DFT results

When Cu2Ga2Sn [P-3m1] is calculated with DFT-PBEsol, the V/N is 17.2 Å³/atom.

When AuZn5 [Cmmm] is calculated with DFT-PBEsol, the V/N is 14.4 Å³/atom.

When AlNa2BO4 [I-4, tetragonal] is calculated with DFT (LDA), the V/N is 10.0 Å³/atom.

We ran DFT-PBEsol on InCuCo [I4mm, tetragonal] and found that its V/N is 13.7 Å³/atom.

When AlAuTi [P63/mmc, hexagonal] is calculated with DFT-PBEsol, the V/N is 15.9 Å³/atom.

We ran MACE-MPA-0 (machine-learned potential) on 1T-PdSe2 [P-3m1, trigonal] (+2.4% uniaxial strain along [0001]) and found that its V/N is 20.7 Å³/atom. When unstrained PdSe2 (Pbca) is measured, the volume is 21.20 Å³/atom (diffraction).

We ran DFT (LDA) on CdK2H4 [I4/mmm, tetragonal] and found that its V/N is 15.0 Å³/atom.

We ran rVV10 on C14H16Cl2N2O6 [P-1, triclinic] (+2.4% biaxial strain in the (100) plane) and found that its V/N is 9.7 Å³/atom. Measurements on unstrained C14H16Cl2N2O6 (P-1) find a volume of 9.91 Å³/atom (180 K, diffraction).

We ran HSE12 on Ga3In5N8 [C2/m, monoclinic] and found that its V/N is 11.2 Å³/atom.

We ran MACE-MPA-0+D3(BJ) (machine-learned potential) on GaRbAsH [P63mc, hexagonal] and found that its V/N is 22.8 Å³/atom.

When SnAg2SSe2 [Cmc21, orthorhombic] is calculated with DFT (r2SCAN), the V/N is 26.6 Å³/atom.

We ran hybrid DFT (HSE06) on Na2SiSe3 [Cmc21, orthorhombic] and found that its V/N is 27.9 Å³/atom.

We ran GFN1-xTB (tight binding) on alpha-Ga2O3 [R-3c] (-1.2% biaxial strain in the (10-10) plane) and found that its V/N is 10.3 Å³/atom. Experimentally, unstrained Ga2O3 (C2/m) has a volume of 10.44 Å³/atom (273 K, diffraction).

We ran PET-OMAD-S (machine-learned potential) on Si5CSn4 [R3m, rhombohedral] (-1% biaxial strain in the (11-20) plane) and found that its V/N is 22.9 Å³/atom.

We ran DFT (r2SCAN) on MoGaO4 [Cmmm] and found that its V/N is 10.5 Å³/atom.

We ran PET-OMat-S (machine-learned potential) on Au2U [Cmmm, orthorhombic] and found that its V/N is 20.7 Å³/atom. In experiments on Au2U (P-3m1), the volume is 20.30 Å³/atom (diffraction).

When C6H2B2Cl2S4 [P-1, triclinic] (at 2 GPa) is calculated with r2SCAN+D4, the V/N is 15.1 Å³/atom.

We ran revTPSS on Hf4BC3 [Pm-3m, cubic] and found that its V/N is 12.6 Å³/atom.

When CoLaAs [I41md, tetragonal] is calculated with SevenNet-l3i5 (machine-learned potential), the V/N is 20.7 Å³/atom.

We ran DFT-PBEsol on NiTi2S4 [C2/m] (at 2 GPa) and found that its V/N is 15.0 Å³/atom.

We ran MACE-MPA-0 (machine-learned potential) on Al2GaB2Sb5 [R3m, rhombohedral] and found that its V/N is 25.0 Å³/atom.

We ran DFT (LDA) on Au5CaSi2 [Immm, orthorhombic] and found that its V/N is 18.1 Å³/atom.

When Zr4TiHfSi4 [P4/m, tetragonal] is calculated with DFT (r2SCAN), the V/N is 18.1 Å³/atom.

We ran DFT (r2SCAN) on La2Mo2C3 [C2/m] (+1.5% biaxial strain in the (100) plane) and found that its V/N is 16.8 Å³/atom.

When CBrN [P4/nmm, tetragonal] is calculated with HSE06+D3, the V/N is 25.0 Å³/atom.

When LaCd5Sr4 [P4/mmm, tetragonal] is calculated with r2SCAN+rVV10, the V/N is 31.6 Å³/atom.

When InAgAuCu [F-43m, cubic] is calculated with DFT (r2SCAN), the V/N is 17.0 Å³/atom.

When Ir2Np [R-3m, rhombohedral] is calculated with DFT (LDA), the V/N is 16.8 Å³/atom. Experimentally, Ir2Np (Fd-3m) has a volume of 17.64 Å³/atom (diffraction).

We ran DFT (r2SCAN) on Ru3AgNi2Pt2 [P1, triclinic] and found that its V/N is 13.6 Å³/atom.

When MgAuPd2 [P42/mmc, tetragonal] is calculated with PET-OMat-S (machine-learned potential), the V/N is 16.3 Å³/atom.

When Ge2C [C2221, orthorhombic] is calculated with GFN1-xTB (tight binding), the V/N is 15.0 Å³/atom.

When TiCdCl6 [R-3, rhombohedral] is calculated with DFT (r2SCAN), the V/N is 23.6 Å³/atom.